First-principles data

K3BS3 (space group P21/c) was studied in HSE06, where its cell volume per atom equals 27.5 A^3/atom. Experiment gives K3BS3 (P21/c) a volume of 25.76 Å³/atom (diffraction).

Within r2SCAN, tetrarooseveltite (bismuth orthoarsenate) is found to have a cell volume per atom of 12.7 A^3/atom. As measured, it has a volume of 12.58 Å³/atom (diffraction).

Co6Mn5Si (space group Immm) was studied in r2SCAN, where its cell volume per atom equals 11.3 A^3/atom.

SnHg7 (space group P-6m2) was studied in r2SCAN+rVV10, where its cell volume per atom equals 24.6 A^3/atom.

Within r2SCAN, Mn4Al11 (space group P-1) is found to have a cell volume per atom of 14.2 A^3/atom. When Mn4Al11 (P-1) is measured, the volume is 14.45 Å³/atom (diffraction).

Within rev-vdW-DF2, BiSrO2Br (space group Cmcm) is found to have a cell volume per atom of 21.1 A^3/atom. As measured, it has a volume of 20.88 Å³/atom (diffraction).

Within r2SCAN, TlNi2Sc2 (space group P4/mbm) is found to have a cell volume per atom of 17.1 A^3/atom.

Within r2SCAN+rVV10, CdCu2GeTe3Se (space group Cm) is found to have a cell volume per atom of 26.8 A^3/atom.

Within HSE06, calcium dicarbide-III is found to have a cell volume per atom of 16.2 A^3/atom. When CaC2 (P-1) is measured, the volume is 16.32 Å³/atom (diffraction).

SnZrO4 (space group Cmmm) was studied in r2SCAN, where its cell volume per atom equals 12.5 A^3/atom.

Within r2SCAN+rVV10, Al2Mg2Se5 (space group P-3m1) is found to have a cell volume per atom of 23.1 A^3/atom.

Within HSE06, cubic barium metastannate (space group Pm-3m) is found to have a cell volume per atom of 14.0 A^3/atom. Experiment gives it a volume of 13.87 Å³/atom (diffraction).

Within r2SCAN+U, SnFeNaO4 (space group Pmc21) is found to have a cell volume per atom of 11.3 A^3/atom.

IrRu3Nd2B4 (space group P-4m2) was studied in r2SCAN, where its cell volume per atom equals 15.3 A^3/atom.

Within HSE06, Sr2LaTa3O11 (space group Immm) is found to have a cell volume per atom of 14.3 A^3/atom. Experiment gives it a volume of 13.71 Å³/atom (diffraction).

Within HSE06, CsMoO2F3 (space group Imma) is found to have a cell volume per atom of 19.2 A^3/atom. Experiment gives it a volume of 17.89 Å³/atom (diffraction).

stephanite (Ag5SbS4) was studied in r2SCAN+rVV10, where its cell volume per atom equals 20.6 A^3/atom. In experiments on it, the volume is 21.06 Å³/atom (diffraction).

Within r2SCAN, OsGe (space group P213) is found to have a cell volume per atom of 14.7 A^3/atom.

Within r2SCAN, GdI4 (space group C2/m) is found to have a cell volume per atom of 62.2 A^3/atom.

Cd3Ni3Sb4O16 (space group P21/c) was studied in r2SCAN+U, where its cell volume per atom equals 12.1 A^3/atom.

Within r2SCAN, Ga2Sr3O6 (space group R3) is found to have a cell volume per atom of 16.3 A^3/atom.

Zr3Sb (space group I-4) was studied in r2SCAN, where its cell volume per atom equals 23.2 A^3/atom.

SnTi4Sb (space group I4mm) was studied in r2SCAN, where its cell volume per atom equals 19.0 A^3/atom.

Be4IrV (space group F-43m) was studied in PBEsol, where its cell volume per atom equals 9.3 A^3/atom.